Computed values

cubic PbHfO3 in Pm-3m
functional: HSE06 hybrid DFT
calculated E_gap: 3.50 eV
measured: PbHfO3 (perovskite, Pbam): band gap 3.4 eV (optical measurement)

Be2MgTe3 in Cmc21, #36
functional: r2SCAN+rVV10
V/N: 25.8 Å3/atom